DFT results

B2NP [P-6m2]; PBE+rVV10L; volume: 13 Å³ per atom
ZrGeN2 [P4/mmm]; PBE; volume: 12 Å³ per atom
AlB3P4 [Imm2]; PBE+D4; volume: 17 Å³ per atom
Bi2S3 [R-3m], -1% uniaxial strain along [11-20]; PBE+D3(BJ); volume: 25 Å³ per atom; vs experimental value: unstrained Bi2S3 (Pnma): volume 25.36 Å³/atom (diffraction)
Tl2Ba2CuO6 [I4/mmm], +1.5% biaxial strain in the (100) plane; PBE; volume: 17 Å³ per atom; vs experimental value: unstrained Tl2Ba2CuO6 (Cmce): volume 15.87 Å³/atom (diffraction)
Cd2ZnTe3 [I-4m2]; PBE; volume: 34 Å³ per atom
Sn6S5Se [Amm2], -1% biaxial strain in the (001) plane; rev-vdW-DF2; volume: 24 Å³ per atom
Ca2AlTaO6 [I4/m], -3% uniaxial strain along [100]; SevenNet-l3i5 (machine-learned potential); volume: 11 Å³ per atom
AlBP2 [R3m]; LDA; volume: 16 Å³ per atom
Cs2In2Mn2O7 [P-31m]; PBE+U; volume: 16 Å³ per atom
Mg6ZnS7 [R-3m]; PET-OMat-S+D3(BJ) (machine-learned potential); volume: 17 Å³ per atom
indium(II) telluride [C2/m], -1.5% biaxial strain in the (001) plane; PBE+D3(BJ); volume: 31 Å³ per atom; vs experimental value: unstrained InTe (Fm-3m): volume 29.22 Å³/atom (diffraction)
Hf2ZrSnO8 [P1], +0.8% uniaxial strain along [001]; PET-OMat-S (machine-learned potential); volume: 12 Å³ per atom
ScInN2 [P4/mmm], +2.4% uniaxial strain along [110]; PET-OMat-S (machine-learned potential); volume: 12 Å³ per atom
face-centered cubic elemental lead; LDA; volume: 29 Å³ per atom; vs experimental value: volume 30.33 Å³/atom (diffraction)
TiWO5 [Amm2], +2.4% biaxial strain in the (010) plane; PBE; volume: 14 Å³ per atom
SnTiS4 [P-3m1]; SevenNet-l3i5+D3(BJ) (machine-learned potential); volume: 20 Å³ per atom
Fe2CoPd [P4/mmm]; PBEsol; volume: 12 Å³ per atom
GaAl2 [P-3m1]; BLYP; volume: 19 Å³ per atom
LaCo2As2 [I4/mmm]; PET-OMat-S (machine-learned potential); volume: 17 Å³ per atom; vs experimental value: volume 17.21 Å³/atom (298 K, diffraction)
matlockite-type BaFBr; r²SCAN; volume: 25 Å³ per atom; vs experimental value: volume 25.20 Å³/atom (diffraction)
Hf3Si3N8 [R3]; PBE; volume: 12 Å³ per atom
TaZrS4 [P-6m2]; PBE+D3(BJ); volume: 20 Å³ per atom
BaSrHf2O6 [P4_2/mcm]; MACE-MPA-0 (machine-learned potential); volume: 14 Å³ per atom